1. monoclinic ordered Mg0.25Cd0.5Hg0.25S (Pm, #6), +2.4% axial strain along [001] at fixed cross-section: MS-PBEl calculated min. direct gap 1.336 eV
2. orthorhombic ordered In0.2Al0.8P (Imm2, #44), strained +4.5% in shear between [100] and [001]: r2SCANh calculated min. direct gap 2.216 eV
3. monoclinic InSbS3 (C2/m, #12), biaxially strained by +0.5% in the (100) plane: rVV10 calculated min. direct gap 1.063 eV
4. tetragonal CuGaI4 (I-4, #82): r2SCAN-L calculated min. direct gap 1.918 eV
5. CdZnSSe (P-6m2): r2SCAN+rVV10 calculated min. direct gap 1.033 eV; vs experiment: Cd0.5Zn0.5S0.5Se0.5 (wurtzite, P63mc): band gap = 2.43 eV (film, 300 K, optical transmission)
6. orthorhombic ordered Cs0.25Rb0.25Li0.5I (Imm2, #44), biaxially strained by -2% in the (100) plane: DFT (LDA) calculated min. direct gap 3.364 eV
7. cubic NbPtIn (F-43m, #216): hybrid DFT (HSE06) calculated min. direct gap 1.041 eV, directional harmonic mean hole mass ⟨1/mh*⟩⁻¹ 0.231 m_e
8. tetragonal CaAl2Te4 (P4/nbm, #125): HISS+SOC calculated min. direct gap 2.127 eV
9. rock-salt SrO (Fm-3m), +1.2% shear strain between [001] and [110]: hybrid DFT (HSE06) calculated min. direct gap 4.851 eV; vs experiment: unstrained SrO (NaCl type, Fm-3m): smallest direct gap = 5.79 eV (single crystal, 2 K, direct gap at X point)
10. 2H-ZnSe, biaxially strained by +2% in the (11-20) plane: evGW0@r2SCAN calculated min. direct gap 2.552 eV; vs experiment: unstrained ZnSe (wurtzite, P63mc): band gap = 2.83 eV (300 K, direct)
11. rhombohedral KRb2TlCl6 (R-3, #148): r2SCAN+SOC calculated min. direct gap 3.035 eV
12. cubic TiPtSi (F-43m, #216), biaxially strained by +3% in the (110) plane: hybrid DFT (HSE06) calculated min. direct gap 2.174 eV
13. tetragonal Cs2SrZnI2Br4 (I4/mmm, #139): LAK calculated min. direct gap 3.190 eV
14. tetragonal YVO4 (I41/amd, #141): DFT (LDA) calculated min. direct gap 2.950 eV; vs experiment: band gap = 3.8 eV
15. YLu3S8 (P1), on the lattice of YSc3S8: DFT-PBEsol calculated min. direct gap 1.829 eV
16. tetragonal Sr4SbTe2Cl (I4/mmm, #139): DFT (r2SCAN) calculated min. direct gap 1.473 eV